DFT-LDA gives HfTaB2 (110) (P4/mmm, no. 123) (slab thickness = 9.3 Å) a N(E) within ~0.2 eV of E_F of 0.600 states/eV per atom.

GGA-PBEsol gives the (001) surface of Mn2CoO3 (Immm) (13.4 Å film) a N(E) within ~0.2 eV of E_F of 0.665 states/eV per atom, a spin polarisation of the electronic states near the Fermi level of -13.16 % and a maximum atom-resolved spin moment of 3.795 μ_B.

GGA-PBEsol gives Ta2NbC3 (110) (I4/mmm, no. 139) (slab thickness = 8.9 Å) a N(E) within ~0.2 eV of E_F of 0.358 states/eV per atom.

optB86b-vdW predicts that CuAu-type LiBi (110) (slab thickness = 14.2 Å) has a N(E) within ~0.2 eV of E_F of 0.430 states/eV per atom.

GGA-PBE gives the (100) surface of B11 TiAg (P4/nmm) (10.2 Å film) a N(E) within ~0.2 eV of E_F of 0.825 states/eV per atom.

DFT-LDA predicts that a slab model of the (111) surface of AuBi2 (approx. thickness 8 Å, Sn instead of the outermost Bi) (remark: doubtful) has a N(E) within ~0.2 eV of E_F of 0.307 states/eV per atom.

GGA-PBEsol gives Ru3Co (001) (C2/m, no. 12) (slab thickness = 9.1 Å) (remark: doubtful) a N(E) within ~0.2 eV of E_F of 1.429 states/eV per atom and a maximum atom-resolved spin moment of 0.913 μ_B.

GGA-PBEsol gives In (Im-3m, no. 229) a N(E) within ~0.2 eV of E_F of 0.471 states/eV per atom and a mean carrier speed at the Fermi energy of 14.85 10⁵ m/s.

GGA-PBE gives the (010) surface of NaHfGa8 (C2/m) (9.0 Å film) a N(E) within ~0.2 eV of E_F of 0.376 states/eV per atom.

revPBE gives hcp Hf (10-10) (P6_3/mmc, no. 194) (slab thickness = 10.9 Å) a N(E) within ~0.2 eV of E_F of 1.262 states/eV per atom.

DFT-LDA gives a (010) film of HfVO4 (about 13 Å thick ({110} on the underlying tetragonal axes)) a N(E) within ~0.2 eV of E_F of 0.501 states/eV per atom, a spin polarisation of the electronic states near the Fermi level of 99.97 % and a maximum atom-resolved spin moment of 0.871 μ_B.

GGA-PBEsol predicts that HfAl (11-20) (P-6m2, no. 187) (slab thickness = 10.7 Å) has a N(E) within ~0.2 eV of E_F of 0.595 states/eV per atom.

GGA-PBE predicts that the (001) surface of InBi (P4/nmm) (4.9 Å film) (remark: doubtful) has a N(E) within ~0.2 eV of E_F of 0.271 states/eV per atom.

AM05 predicts that a slab model of the (111) surface of Ni3Fe (approx. thickness 8 Å, Co instead of the outermost Ni) has a N(E) within ~0.2 eV of E_F of 1.010 states/eV per atom and a maximum atom-resolved spin moment of 2.784 μ_B.

GGA-PBEsol gives SrCuZnGe2 (100) (I-4m2, no. 119) (slab thickness = 8.5 Å) (remark: doubtful) a N(E) within ~0.2 eV of E_F of 0.361 states/eV per atom.

GGA-PBE gives Zr4CN (010) (Cmmm, no. 65) (slab thickness = 11.5 Å) a N(E) within ~0.2 eV of E_F of 0.775 states/eV per atom.

WC predicts that Co (Fm-3m) has a N(E) within ~0.2 eV of E_F of 1.135 states/eV per atom, a mean carrier speed at the Fermi energy of 3.763 10⁵ m/s, a spin polarisation of the electronic states near the Fermi level of -72.45 % and a maximum atom-resolved spin moment of 1.646 μ_B. Experimentally, Co (cubic close-packed (fcc), nanocrystalline, Fm-3m) has an ordered moment of 1.8 μB (film, 21.6 nm, for Co, 300 K, SQUID magnetometry).

DFT-LDA predicts that orthorhombic TiNiSi (100) (slab thickness = 12.3 Å) has a N(E) within ~0.2 eV of E_F of 0.610 states/eV per atom.

GGA-PBEsol predicts that a slab model of the (11-20) surface of TiTaC (approx. thickness 9 Å, V instead of the outermost Ta) has a N(E) within ~0.2 eV of E_F of 0.826 states/eV per atom.

DFT-LDA gives NiCuAl3 (11-20) (P-3m1, no. 164) (slab thickness = 4.1 Å) (remark: doubtful) a N(E) within ~0.2 eV of E_F of 0.586 states/eV per atom.

PBEsol+D3(BJ) predicts that a two-dimensional crystal of GaSbTe3 (R3m, no. 160) (1 ML) (remark: doubtful) has a N(E) within ~0.2 eV of E_F of 0.260 states/eV per atom.

GGA-PBEsol gives BaScGa8 (010) (C2/m, no. 12) (slab thickness = 4.6 Å) (remark: doubtful) a N(E) within ~0.2 eV of E_F of 0.500 states/eV per atom.

GGA-PBE gives the (100) surface of Co2HfSi2 (I4/mmm) (7.5 Å film) a N(E) within ~0.2 eV of E_F of 0.994 states/eV per atom.

GGA-PBEsol gives a (111) film of Al3Ag (about 9 Å thick, with In for the outermost Ag) (remark: doubtful) a N(E) within ~0.2 eV of E_F of 0.442 states/eV per atom.

rev-vdW-DF2 gives ScCd3 (0001) (P6_3/mmc, no. 194) (slab thickness = 4.8 Å) a N(E) within ~0.2 eV of E_F of 1.259 states/eV per atom.

DFT-LDA predicts that Mn3Ga (0001) (P6_3/mmc, no. 194) (slab thickness = 4.0 Å) has a N(E) within ~0.2 eV of E_F of 1.230 states/eV per atom, a spin polarisation of the electronic states near the Fermi level of 21.62 % and a maximum atom-resolved spin moment of 0.214 μ_B.

GGA-PBEsol gives TaNb2C3 (010) (Immm, no. 71) (slab thickness = 8.9 Å) (remark: doubtful) a N(E) within ~0.2 eV of E_F of 0.313 states/eV per atom.

GGA-PBE gives the (10-10) surface of hcp Pd (P63/mmc) (4.8 Å film) a N(E) within ~0.2 eV of E_F of 1.878 states/eV per atom.

vdW-DF-C09 gives a (001) film of Pt2GeSi (about 11 Å thick (on the ordered crystal's own axes), with Pb for the outermost Si) (remark: doubtful) a N(E) within ~0.2 eV of E_F of 0.256 states/eV per atom.

rev-vdW-DF2 gives 1T-TiSe2 a N(E) within ~0.2 eV of E_F of 0.335 states/eV per atom and a mean carrier speed at the Fermi energy of 3.756 10⁵ m/s.

rSCAN gives TiVGe4 (110) (F222, no. 22) (slab thickness = 6.5 Å) a N(E) within ~0.2 eV of E_F of 0.558 states/eV per atom.

GGA-PBE predicts that PdSi (101) (P4/nmm, no. 129) (slab thickness = 11.3 Å) (remark: doubtful) has a N(E) within ~0.2 eV of E_F of 0.377 states/eV per atom.